Relaxed structures from a DFT study of Au on Y's site in Y2O3 (Ia-3)

They can include metastable forms and reference structures, such as a clean host or a free molecule. Learned potentials proposed many of the starting structures, and made any amorphous part.

A periodic cell (AuO48Y31, charge -3, atomic moments summing to 0.8 μB), relaxed in r2SCAN with forces of up to 0.10 eV/Å left:
80
Lattice="0 0 -10.6087 0 10.6087 0 10.6087 0 0" pbc="T T T"
Y 7.938 2.288 -10.588
Y 2.603 3.01 -10.581
Y 5.277 5.306 -10.582
Y 10.596 5.319 -10.605
Y 7.938 7.613 -10.581
Y 5.332 10.533 -10.567
Y 0.088 0.044 -10.51
Y 2.67 8.319 -10.536
O 4.175 1.626 -10.026
O 6.781 3.912 -9.563
O 1.495 6.647 -9.57
O 9.079 9.234 -9.54
O 4.42 8.928 -9.356
O 9.52 1.505 -9.2
O 0.944 3.903 -9.214
O 6.372 6.755 -9.203
O 1.275 9.371 -9.161
O 6.705 1.008 -9.078
O 3.893 4.304 -9.102
O 9.213 6.333 -9.122
Au 2.372 0.924 -8.57
Y 5.249 2.6 -8.318
Y 10.589 7.932 -8.276
Y 2.273 5.293 -7.947
Y 7.593 5.295 -7.948
Y 8.3 10.602 -7.931
Y 0.039 2.618 -7.612
Y 5.249 8.004 -7.576
O 9.237 4.268 -6.781
O 3.897 6.31 -6.788
O 6.71 9.56 -6.784
O 6.372 3.843 -6.699
O 1.021 6.775 -6.656
O 1.272 1.065 -6.584
O 9.557 9.097 -6.644
O 4.453 1.676 -6.511
O 9.082 1.372 -6.324
O 1.495 3.924 -6.315
O 6.783 6.674 -6.318
O 3.986 9.071 -6.092
Y 5.284 0.007 -5.336
Y 2.682 2.26 -5.332
Y 7.935 2.992 -5.316
Y 5.274 5.273 -5.32
Y 10.606 5.283 -5.286
Y 2.659 7.609 -5.287
Y 7.933 8.288 -5.285
Y 10.587 10.598 -5.255
O 6.83 1.383 -4.226
O 3.796 3.915 -4.239
O 9.104 6.666 -4.244
O 1.468 9.209 -4.234
O 1.025 1.479 -3.877
O 9.54 3.8 -3.915
O 4.264 6.753 -3.901
O 6.37 9.104 -3.898
O 3.924 1.033 -3.771
O 6.665 4.259 -3.807
O 1.355 6.333 -3.776
O 9.221 9.529 -3.771
Y 5.297 2.627 -2.967
Y 0.002 7.958 -2.96
Y 2.996 5.294 -2.636
Y 8.278 5.295 -2.643
Y 2.303 10.605 -2.633
Y 7.621 10.603 -2.635
Y 10.594 2.633 -2.296
Y 5.288 7.954 -2.305
O 9.244 1.035 -1.461
O 1.346 4.272 -1.498
O 6.668 6.335 -1.481
O 3.929 9.55 -1.509
O 6.404 1.472 -1.393
O 4.265 3.854 -1.398
O 9.531 6.803 -1.372
O 1.041 9.139 -1.372
O 1.484 1.41 -1.098
O 6.827 9.197 -1.069
O 9.084 3.926 -1.038
O 3.795 6.674 -1.04
